Simulation summary

DFT (PBEsol) gives Sr2HfRuO6 (space group I4/m) an a of 5.623 Å, a lattice parameter c of 8.055 Å, a ρ of 7.183 g/cm3, a nearest-neighbor distance averaged over all atoms of 2.108 Å, a shortest bond length from Hf to its first coordination sphere of 2.055 Å and a longest Hf–X distance (X = first-shell neighbor) of 2.057 Å.

DFT (PBE) predicts that β-TaNO (space group P21/c) has an a of 5.004 Å, a unit cell dimension b of 5.062 Å, a lattice parameter c of 5.222 Å, a ρ of 10.75 g/cm3, a nearest-neighbor distance averaged over all atoms of 2.034 Å and a lattice angle β of the conventional cell of 99.72 °. Measurements on it find a = 4.968, b = 5.037, c = 5.185 Å (powder, on the paper's own axes).

DFT (PBEsol) predicts that SnSi2 (space group Cm) (+2.4% uniaxial strain along [100]) has an a of 15.55 Å, a unit cell dimension b of 4.070 Å, a lattice parameter c of 9.705 Å, a ρ of 3.933 g/cm3, a nearest-neighbor distance averaged over all atoms of 2.443 Å and a shortest bond length from Si to its first coordination sphere of 2.342 Å.

PBE+U predicts that Zn4InFeO7 (space group P63/mmc) has an a of 3.342 Å and a lattice parameter c of 33.48 Å. In the lab, it shows a = 3.294, c = 32.99 Å ((1,4)-type).